When Ag4CdHgSi2Se2Te6 in Cm is calculated with DFT-r2SCAN, the atomic volume is 30.0 Å3/atom.

When AgGa2AsS2 in F222 is calculated with WC, the atomic volume is 22.1 Å3/atom.

We ran PET-OMat-S (machine-learned potential) on V3Cr2Ru in P4/mmm, #123 and found that its atomic volume is 12.8 Å3/atom.

We ran DFT-PBEsol on LaYSi2 in Amm2, #38 and found that its atomic volume is 23.0 Å3/atom.

We ran DFT-PBEsol on Ac2SeTeH2 in P-3m1, #164 and found that its atomic volume is 22.7 Å3/atom.

When Co7Cu3 in Amm2, #38 is calculated with PET-OMat-S (machine-learned potential), the atomic volume is 11.1 Å3/atom.

When In3GaSe3S in Pm, #6 is calculated with r2SCAN+D4, the atomic volume is 27.8 Å3/atom.

When VW4Si3 in I4/mcm, #140 is calculated with PET-OMat-S (machine-learned potential), the atomic volume is 14.2 Å3/atom.

When La3Ga3Ge in Imm2, #44 is calculated with DFT-r2SCAN, the atomic volume is 26.1 Å3/atom.

When WTeO6 in R-3, #148 is calculated with DFT-r2SCAN (remark: doubtful: two programs disagree under PBEsol), the atomic volume is 12.2 Å3/atom.

We ran DFT-PBEsol on Al5PSb3As in Cm, #8 and found that its atomic volume is 26.0 Å3/atom.

We ran DFT-PBEsol on FeRh4 in I4/mmm, #139 (remark: not the ground state) and found that its atomic volume is 13.1 Å3/atom.

When SrSiO3 in R-3m, #166 is calculated with DFT-PBEsol, the atomic volume is 10.7 Å3/atom. In the lab, SrSiO3 (C2/c) shows a volume of 14.92 Å³/atom (293 K, diffraction).

When BaAu3Si in P4/nmm, #129 is calculated with DFT-r2SCAN, the atomic volume is 22.8 Å3/atom.

We ran r2SCAN+SOC on LaPdGa2Si in Imm2, #44 and found that its atomic volume is 19.0 Å3/atom.

We ran PET-OMat-S (machine-learned potential) on ordered BaMg0.5Cd0.5 in P4/mmm, #123 and found that its atomic volume is 40.4 Å3/atom.

When Na8Mo2N4S3O in P1, #1 is calculated with DFT-r2SCAN, the atomic volume is 18.9 Å3/atom.

We ran DFT-r2SCAN on NiAs-type SnCu in P63/mmc, #194 and found that its atomic volume is 18.6 Å3/atom. Measurements on it find a volume of 19.33 Å³/atom (diffraction).

We ran DFT-HSE06 on La2Cu4GeSbP2 in I212121 and found that its atomic volume is 18.5 Å3/atom.

When Hf2Ni4ZnAl in P-3m1, #164 is calculated with DFT-PBEsol, the atomic volume is 13.9 Å3/atom.

When La4Se7S in P1 is calculated with DFT-HSE06, the atomic volume is 25.6 Å3/atom.

When In2GaP2As in P-3m1 is calculated with PET-OMat-S (machine-learned potential), the atomic volume is 20.6 Å3/atom.

We ran DFT-PBEsol on tetragonal SrTiO3 and found that its atomic volume is 11.8 Å3/atom. When it is measured, the volume is 11.84 Å³/atom (diffraction).

We ran PBEsol+D3(BJ) on Sr3Zn3Si2Ge in R32 and found that its atomic volume is 22.6 Å3/atom.

When CoPt7Ge4 in Pm, #6 is calculated with PET-OMat-S (machine-learned potential), the atomic volume is 15.4 Å3/atom.

We ran DFT-PBEsol on CdSn5TeS5 in Cm and found that its atomic volume is 24.6 Å3/atom.

When Ba2IrZn6 in P-3m1, #164 is calculated with DFT-PBEsol, the atomic volume is 21.2 Å3/atom.

We ran SevenNet-0 (machine-learned potential) on Ca3Pd2In3Ge in P-62m, #189 and found that its atomic volume is 23.8 Å3/atom.

We ran DFT-PBEsol on Y3ScRh4Te4 in P-43m and found that its atomic volume is 21.9 Å3/atom.

When CdHgSeTe in Pmc21 is calculated with DFT-PBEsol, the atomic volume is 31.3 Å3/atom.

We ran PET-OMat-S (machine-learned potential) on TaFeP in Pnma, #62 and found that its atomic volume is 12.7 Å3/atom.

We ran DFT-PBEsol on Ca3Hg2As3P in Cm and found that its atomic volume is 22.7 Å3/atom.